First-principles data

| crystal | space group | system | theory | remark | result | experiment |
|---|---|---|---|---|---|---|
| C₃Cl₃N₃ | C2/c, monoclinic | under 2 GPa | r2SCAN+D4 | - | V/N 15.1 Å^3/atom | C3Cl3N3 (Pmmn) at ambient pressure: volume = 21.63 Å³/atom (diffraction) |
| C4H6O | C2/c | - | HSE06+D3(BJ) | - | calculated min. direct gap 5.240 eV | - |
| Sr4In2Hg6Sn3Ge5 | Fmm2 | - | PET-MAD-S 1.6 (machine-learned potential) | - | V/N 26.4 Å^3/atom | - |
| Ru₂Ga₂Ge | P3̄m1, trigonal | - | DFT-r2SCAN | - | ΔEf -0.22 eV atom⁻¹ | - |
| C₅FeO₅ | C2/c, monoclinic | under 3 GPa | r2SCAN+D3(BJ) | doubtful | shortest O nearest-neighbour distance 1.138 angstrom | - |
| CuCr₅Se₈ | F4̄3m, cubic | ε_biax = +1.2% in the (001) plane | DFT-HSE06 | - | calculated Eg 0.00 eV | - |
| Co2AlSn2 | P-3m1 | - | DFT-PBEsol | - | V/N 15.7 Å^3/atom | - |
| CdSiBr₆ | R3̄, rhombohedral | - | WC | - | lowest zone-centre optic mode frequency (negative when imaginary) 49.05 cm-1 | - |
| ZrTaNb | P3m1, trigonal | -3.6% biaxial strain in (0001), no Poisson relaxation | DFT-r2SCAN | - | R at 589 nm 66.74 %; refractive index at 589 nm 1.837; extinction coefficient at 589 nm 3.748; refractive index at 193 nm 1.277; extinction coefficient at 193 nm 3.096 | - |
| CrFe₃ | P6₃/mmc, hexagonal | - | MACE-MPA-0 (machine-learned potential) | - | ΔEf 0.10 eV atom⁻¹ | - |
| Zr₂AuIn₃ | R3̄m, rhombohedral | - | SOGGA11 | doubtful | refractive index at 589 nm 3.421 | - |
| MgCdZnSnS₄ | I4̄, tetragonal | - | PET-OMAD-S (machine-learned potential) | without LO-TO splitting | maximum zone-center phonon frequency (no LO-TO splitting) 324 cm-1 | - |
| scheelite-type BaWO4 | I41/a | - | evGW0@r2SCAN | - | calculated Eg 7.49 eV | - |
| C3H5AuClN | P21/m | - | rVV10 | - | V/N 12.1 Å^3/atom | - |
| Mo₄AuGeC₂ | P6̄m2, hexagonal | under uniaxial strain of -0.8% in the [112̄0] direction | DFT-PBEsol | - | V/N 13.3 Å^3/atom | - |
| CdBi₂S₄ | R3̄m, rhombohedral | - | rev-vdW-DF2 | - | hole effective mass (harmonic mean over directions) 0.835 m_e | - |
| Ta₄Pt₅Pd | P4/mmm, tetragonal | same cell size and shape as V₄Pt₅Pd | DFT-PBEsol | - | density of electronic states g(E) within roughly 0.2 eV on either side of the Fermi level 0.550 states/eV per atom | - |
| GaB4NP4 | R3m | - | AM05 | - | density of electronic states g(E) within roughly 0.2 eV on either side of the Fermi level 0.124 states/eV per atom | - |
| L10 PtNi | P4/mmm | - | DFT-HSE06 | - | density of electronic states g(E) within roughly 0.4 eV on either side of the Fermi level 0.340 states/eV per atom; spin polarization near EF -38.70 %; maximum spin magnetic moment on a single atom 1.223 Bohr magnetons | Ni0.5Pt0.5 (alloy, Fm-3m): ordered moment = 0.28 μB (for Ni, magnetic diffuse neutron scattering) |
| Sc₂Se₂Te | Immm, orthorhombic | ε_biax = +0.5% in the (001) plane | DFT-HSE06 | - | calculated Eg 1.50 eV | - |
| Ni2CuSn | Fm-3m | - | DFT-r2SCAN | without LO-TO splitting | maximum zone-center phonon frequency (no LO-TO splitting) 228 cm-1 | - |
| C₁₂H₁₂Cl₄N₂Ni | P1̄, triclinic | - | rev-vdW-DF2 | doubtful: it includes the strain energy of another functional's geometry | ΔEf -0.19 eV atom⁻¹ | - |
| X2-Y₂SiO₅ | C2/c, monoclinic | ε_biax = +1% in the (001) plane | DFT-PBEsol | doubtful | hole effective mass (harmonic mean over directions) 1.966 m_e | - |
| WSn2S6 | C2/m | -2% uniaxial strain along [010] | rev-vdW-DF2 | - | density of electronic states g(E) within roughly 0.2 eV on either side of the Fermi level 0.551 states/eV per atom; strain-induced change in total energy 3.151 meV/atom; σ_uniaxial (tensile > 0) -2.092 GPa | - |
| Pt₆GaGe | I4̄2m, tetragonal | ε_biax = +1.6% in the (001) plane | DFT-PBEsol | - | density of electronic states g(E) within roughly 0.2 eV on either side of the Fermi level 0.521 states/eV per atom; strain-induced change in total energy 4.920 meV/atom; mean in-plane stress (negative in compression) 3.369 GPa | - |
| MgCd2S2Se | I4mm | - | DFT-HSE06 | - | calculated Eg 1.05 eV | - |
| Co₂NiGe₃ | P4/mmm, tetragonal | - | TM | - | calculated Eg 0.00 eV | - |
| GaB3N2P2 | - | sheet, +2% uniaxial strain in its plane, at right angles to a shortest lattice vector | DFT-r2SCAN | doubtful | ionization potential 5.27 eV | - |
| MgZr₄Co₅ | P4/mmm, tetragonal | - | DFT-PBEsol | - | calculated Eg 0.00 eV | - |
| La2Se2HF | P-6m2 | - | DFT-PBEsol | - | elastic constant C13 46.41 GPa; elastic constant C33 119.7 GPa; elastic constant C44 51.20 GPa; VRH Poisson's ratio 0.252; longitudinal wave speed cL in a polycrystal 4.823 km/s; isotropic aggregate VS 2.776 km/s | - |
| BaCuGa₂ | Cmcm, orthorhombic | - | DFT-r2SCAN | - | B0 52 GPa | - |
| LaAgO₃ | Pm3̄m, cubic | same cell size and shape as LaCuO₃ | DFT-r2SCAN | - | mean nearest-neighbor separation 2.081 angstrom; ⟨d⟩ from the Ag site to its 6 NNs 1.921 angstrom | - |